WMoS4 (Pmma), at 3 GPa
functional: HSE06
calculated VBM–CBM gap: 1.13 eV
measured: WMoS4 (alloy, P63/mmc) at ambient pressure: band gap 1.4 eV (photoluminescence at ambient conditions)

NaMnP3O9 (P-6c2)
functional: PBE+U
cell parameter a: 6.608 angstrom
c: 9.972 angstrom

CuSbOS (R3m), at 4 GPa
functional: PBE
remark: without LO-TO splitting
highest-frequency Γ mode without LO–TO splitting: 317 cm^-1

ordered Sn₀.₅Si₀.₅O₂ (P2), -1.5% uniaxial strain parallel to [100]
functional: PBEsol
energy relative to the unstrained structure: 0.619 meV per atom
uniaxial tensile stress (negative in compression): -0.963 GPa